{"compound": "orthorhombic AuNb", "space_group": "Cmme", "system": "(001) face", "method": "r2SCAN", "surface energy [J/m²]": 1.08}
{"compound": "LuInO3", "space_group": "Ibca", "method": "HSE06", "volume [Å³ per atom]": 13.6}
{"compound": "rhombohedral Al2C3Hf5", "space_group": "R-3m", "system": "(01-15) face", "method": "r2SCAN", "surface energy [J/m²]": 2.18}
{"compound": "tetragonal gadolinium orthovanadate", "space_group": "I41/a", "method": "r2SCAN+U", "shear modulus [GPa]": 61, "Young's modulus [GPa]": 162}
{"compound": "monoclinic AsO4TlZn", "space_group": "P21", "method": "r2SCAN", "volume [Å³ per atom]": 16.1}
{"compound": "tetragonal ordered In0.75Ga0.25Sb", "space_group": "I-42m", "system": "H at an interstitial site (H_i)", "method": "the study of a defect (r2SCAN+rVV10, against HSE06's band edges)", "defect's formation energy in mid-gap, under the growth that favours it [eV]": 1.78}
{"compound": "Ag2CdSiS4", "space_group": "I-42m", "method": "r2SCAN", "theoretical band gap [eV]": 1.41, "expt.": "Ag2CdSiS4 (Pmn21): band gap = 2.56 eV (powder, diffuse reflectance)"}
{"compound": "monoclinic INdO5", "space_group": "C2/c", "system": "(11-2) face", "method": "r2SCAN", "remark": "4f levels left out", "ionization energy [eV]": 6.95}
{"compound": "Ca3GeN3", "space_group": "R-3", "method": "HSE06", "theoretical least direct gap [eV]": 1.67, "theoretical band gap with spin-orbit coupling [eV]": 1.25}
{"compound": "rhombohedral B2BaHfO6", "space_group": "R-3", "system": "(10-14) face", "method": "r2SCAN", "surface energy [J/m²]": 0.80}
{"compound": "orthorhombic Mo5Ta7", "space_group": "Cmmm", "system": "(120) face", "method": "r2SCAN", "surface energy [J/m²]": 3.01}
{"compound": "tetragonal Co3CuSc4", "space_group": "P4/mmm", "method": "r2SCAN", "surface energy of the lowest termination of the easiest face [J/m²]": 1.02, "work function of the lowest termination of the easiest face [eV]": 3.38}
{"compound": "triclinic BiS5Se", "space_group": "P1", "method": "HSE06", "theoretical band gap [eV]": 1.96}
{"compound": "cubic Al5O12Sc3", "space_group": "Ia-3d", "method": "LDA", "shear modulus [GPa]": 111, "Young's modulus [GPa]": 282}
{"compound": "orthorhombic holmium scandium oxide", "space_group": "Pnma", "method": "r2SCAN+rVV10", "formation energy [eV per atom]": -3.96}
{"compound": "cubic Ga4Mn", "space_group": "Im-3m", "system": "(110) face", "method": "the study of adsorption in BEEF-vdW (on RPBE's structures)", "spread of the adsorption energy of O over BEEF-vdW's ensemble [eV]": 0.16}